DFT results

We ran r2SCAN on TiSi2O6 (space group C2/c) and found that its ΔEf is -3.10 eV per atom.

When Al8GaAg2LuS16 (space group I-4m2) is calculated with HSE06, the ΔEf is -1.11 eV per atom.

We ran r2SCAN+rVV10 on Cd4ZnTe5 (space group R3m) and found that its ΔEf is -0.51 eV per atom.

When RuMg2Y3 (space group Cmmm) is calculated with r2SCAN, the ΔEf is -0.22 eV per atom.

When FeGe8As7Te20 (space group Cm) is calculated with r2SCAN+rVV10, the ΔEf is 0.01 eV per atom.

When Al2V (space group I41/amd) is calculated with r2SCAN, the ΔEf is -0.25 eV per atom.

We ran r2SCAN on RhNiLa2 (space group Amm2) and found that its ΔEf is -0.53 eV per atom.

We ran r2SCAN on Ga3Dy (space group Pm-3m) and found that its ΔEf is -0.56 eV per atom.

We ran r2SCAN on GaTi4N2 (space group Cmcm) and found that its ΔEf is -1.38 eV per atom.

When Mg4Ir2B3 (space group C2/m) is calculated with r2SCAN, the ΔEf is -0.41 eV per atom.

We ran HSE06 on SnGa2MgN4 (space group I-42m) and found that its ΔEf is -0.42 eV per atom.

When Nb2Li6O7 (space group P-1) is calculated with r2SCAN, the ΔEf is -2.44 eV per atom.

When In2Ba3O6 (space group Pmc21) is calculated with r2SCAN, the ΔEf is -2.31 eV per atom.

When GaMn (space group R-3m) is calculated with r2SCAN, the ΔEf is -0.17 eV per atom.

We ran r2SCAN on Zr4BaS8 (space group R-3m) and found that its ΔEf is -1.96 eV per atom.

When Cu2ZnSnS4 (space group Pmn21) is calculated with r2SCAN, the ΔEf is -0.57 eV per atom. When Cu2ZnSnS4 (I-4) is measured, the formation enthalpy is -468 kJ/mol (at 298 K, by reaction calorimetry from simple sulphides).